Simulation summary

At the DFT-PBE level, WCoNiSi₆ in P3m1, trigonal (at 2.5 GPa) shows a unit-cell edge length a of 3.703 Å, a lattice constant c of 10.48 Å, a volumetric mass density of 6.270 g cm⁻³, an average nearest-neighbor distance ⟨d_NN⟩ of 2.314 Å and an average nearest-neighbor distance at the 8-coordinate W site of 2.584 Å.

According to DFT-PBEsol, CeO2 in P42/mnm (remark: without LO-TO splitting) has a top zone-centre optical mode of 638 1/cm. In experiments on CeO2 (cubic fluorite, Fm-3m), the highest zone-centre phonon is 464 cm⁻¹ (ceramic, 300 K, Raman scattering).

At the DFT-PBEsol level, a 2D form of HfS₂ (hafnium disulphide) (+0.75% uniaxial strain in its plane, at right angles to a shortest lattice vector) shows a lowest zone-center optical phonon frequency (negative if imaginary) of 154.5 1/cm.

According to MACE-MPA-0 (machine-learned potential), Pb₂CuIn in P4/mmm, tetragonal has a volume per atom of 25.6 Å³/atom.

At the DFT-r2SCAN level, BiVO₄ (BVO) in P4̄m2, tetragonal (at 10 GPa) shows a N(E_F) of 0.328 states/eV per atom.

At the DFT-PBE level, Mg₂Cd₃Hg₃S₈ in P222, orthorhombic (on the lattice of Mg2Cd3Hg3Se8) shows a calculated minimum direct band gap of 0.567 eV.

At the DFT-r2SCAN level, CsOs₂O₆ in Fd3̄m, cubic shows a unit-cell edge length a of 10.15 Å, a volumetric mass density of 7.740 g cm⁻³, an average nearest-neighbor distance ⟨d_NN⟩ of 2.046 Å, a minimum first-shell coordination distance d_min of Os of 1.907 Å and a distance from Os to its farthest first-shell neighbor of 1.907 Å. In experiments on it, a = 10.149 Å (β-pyrochlore).

According to RPBE, MgZn₆O₇ in Cm, monoclinic (+1.5% biaxial strain in the (001) plane) has a reciprocal of the direction-averaged inverse hole effective mass of 0.586 mₑ.

At the DFT-PBEsol level, MgTiO₃ (magnesium metatitanate) in C2/m, monoclinic shows a reciprocal of the direction-averaged inverse hole effective mass of 2.497 mₑ.

According to DFT-PBE, cubic hafnia has a unit-cell edge length a of 5.096 Å, a volumetric mass density of 10.57 g cm⁻³, an average nearest-neighbor distance ⟨d_NN⟩ of 2.206 Å and a d_min(Hf–any atom) of 2.206 Å. In the lab, it shows a = 5.08 Å (cubic fluorite) and a density of 10.3 g/cm³ (fluorite, high-temperature phase).

At the DFT-PBE level, Y₂InHf₂N₅ in R3̄m, rhombohedral shows an effective mass of electrons of 0.23 mₑ.

According to MACE-MPA-0 (machine-learned potential), GaAlAsSb in R3m, rhombohedral (+1.6% biaxial strain in the (0001) plane, other dimensions held) (remark: without LO-TO splitting) has a top zone-centre optical mode of 286 1/cm.